Simulation summary

Q: What does LDA give for tetragonal NaLi<sub>2</sub>Ag [#123]?
A: The formation energy is -0.1 eV per atom.

Task: estimate the HSE06+D3 result for defect chalcopyrite zinc aluminum selenide.
Answer: calculated lowest direct bandgap 3.46 eV, crystallographic density D<sub>x</sub> 4.49 g cm⁻³ and decomposition energy (negative if stable) 20 meV atom⁻¹
As measured, it has a band gap of 3.52 eV (13 K, optical energy gap) and a density of 4.37 g/cm³ (chalcopyrite type).

Task: estimate the a learned potential, on slabs that it relaxed and DFT didn't result for TlHf2AsTe2 [P-3m1] (face: (0 0 1)).
Answer: area-weighted surface energy of the Wulff shape (MLIP-relaxed slabs, no DFT relaxation) 0.55 J m⁻², fractional contribution of the dominant facet family to the Wulff surface area, using MLFF-relaxed rather than DFT-relaxed slabs 34 %, equilibrium morphology flatness from MLFF-optimised slabs without DFT re-optimisation 1.67, Wulff shape elongation (MLIP-relaxed slabs, no DFT relaxation) 1, Wulff shape sphericity (MLIP-relaxed slabs, no DFT relaxation) 0.86 and proportion of the equilibrium habit covered by {001} faces, based on MLP-relaxed slabs without DFT re-relaxation 34 %

Task: estimate the r2SCAN result for MgPoO3 [Pnma].
Answer: formation energy -1.8 eV per atom

Q: What does B3LYP-D3(BJ) give for SiHMe2(NHiPr), 150 °C?
A: The reaction energy on oxide is -0.74 eV.

Task: estimate the RPBE result for monoclinic LuCCl [#12] (compare: mixture).
Answer: V<sub>RPBE</sub> 22.56 Å³/atom and formation energy computed using the RPBE functional -1.140 eV per atom

Q: What does VASP (PBE+U) give for Be in AlN?
A: The defect level above the VBM is 1.078 eV, the capture barrier for holes is 0.0676 eV, the log₁₀ of the hole capture rate constant is -5.03 cm³/s and the DLTS T<sub>max</sub> is 437 K.

Q: What does r2SCAN give for the (12-32) surface of Ra3LaCoO6 [R-3c] (no spin)?
A: The ionisation energy is 2.2 eV.

Task: estimate the PBEsol result for AlGaPAs grown cation layer first on SiGe<sub>3</sub> strained by −1.2%, with As–Zn pairs incorporated.
Answer: magnitude of the barrier strain 0.241 %

Task: estimate the r2SCAN+rVV10 result for monoclinic KAlTe<sub>2</sub> [#15].
Answer: magnetic moment 0.0 μ_B/atom

Q: What does PET-MAD, on a structure that it relaxed and DFT didn't give for a (001)-oriented surface of orthorhombic Pt<sub>2</sub>InSn [#59]?
A: The C adsorption energy from a machine-learned potential (structure relaxed with the same potential) is 4.21 eV, the ΔE<sub>ads</sub> of CH<sub>3</sub> (ML potential for both geometry optimisation and energy) is 0.58 eV and the ΔE<sub>ads</sub>(C) − ΔE<sub>ads</sub>(CH<sub>3</sub>) (MLIP energies, MLIP-relaxed geometry) is 3.63 eV.

Task: estimate the r2SCAN+rVV10 result for a (0001)-oriented surface of trigonal Ba<sub>2</sub>PtH [#156].
Answer: specific surface energy 0.3 J m⁻²

Task: estimate the VASP (LDA) result for a layer of silicon 45 nm thick, doped with 4×10²⁰ cm⁻³ phosphorus on a substrate with 1×10¹⁸ cm⁻³ indium and annealed at 1250 °C for 0.001 s.
Answer: drive-in 4.88 nm, R<sub>sh</sub> 110 Ω/sq, doping abruptness at the junction 0.723 nm/decade and electrically active impurity concentration at the surface 35.4 10¹⁹ cm⁻³

Task: estimate the PBEsol result for Os/Co2/Re1 at −0.8% strain.
Answer: strain energy of the magnetic and capping layers 1.29 J m⁻²

Q: What does rev-vdW-DF2 give for a (01-12)-oriented surface of rhombohedral ZnSnF<sub>6</sub> (zinc hexafluorostannate) [#148]?
A: The ionisation energy is 10.1 eV.

Task: estimate the r2SCAN result for monoclinic RbKSnO<sub>3</sub> [#15].
Answer: magnetic moment 0.0 μ_B/atom

Task: estimate the r2SCAN result for orthorhombic K<sub>2</sub>SiO<sub>3</sub> (potassium metasilicate) [#63].
Answer: crystallographic density D<sub>x</sub> 2.59 g cm⁻³, decomposition energy (negative if stable) 15 meV atom⁻¹ and E<sub>coh</sub> per atom 5.00 eV per atom
Experiment gives K2SiO3 (phase not stated) a density of 2.27 g/cm³.

Q: What does HSE06 give for rhombohedral PbCdF<sub>6</sub> [#148]?
A: The calculated E<sub>g</sub> is 4.3 eV.

Task: estimate the LDA result for orthorhombic LaNiGeSi [#63].
Answer: cell volume per atom 18 Å³/atom

Task: estimate the r2SCAN+D4 result for a (010)-oriented surface of orthorhombic YCl<sub>3</sub> (yttrium chloride) [#63].
Answer: specific surface energy 0.1 J m⁻²

Task: estimate the r2SCAN+rVV10 result for trigonal CdAs<sub>2</sub>O<sub>6</sub> (cadmium metaarsenate) [#162].
Answer: calculated E<sub>g</sub> 3.1 eV

Q: What does HSE06 give for monoclinic Nb<sub>2</sub>O<sub>3</sub>Br<sub>4</sub> [#5]?
A: The calculated lowest direct bandgap is 2.89 eV.

Q: What does r2SCAN+rVV10 give for rhombohedral SrCu [#166]?
A: The magnetic moment is 0.0 μ_B/atom.

Q: What does VASP (PBEsol) give for GaAs incorporating 50% GaP and 10^20 magnesium atoms per cm³, grown at 1000 °C with anion share 0.8 under a hydrogen pressure of 10^−1 bar and subsequently heat-treated at 550 °C?
A: The log10 of the hole concentration in cm⁻³ is 20.00, the log10(compensating charge concentration [cm^-3]) is 17.22 and the dopant supersaturation is 0.140 eV.